Computed values

Compound  Case  Functional  Result  experiment
9R-ZnS  -  DFT-PBEsol  cell volume per atom 19.2 A^3/atom  ZnS (10-layer polytype, P63mc): volume 19.76 Å³/atom (diffraction)
wurtzite GaP(101̄0) surface  6.7 Å thick film  HSE06@PBE  EA 3.50 eV  GaP (cubic, F-43m): electron affinity 4 eV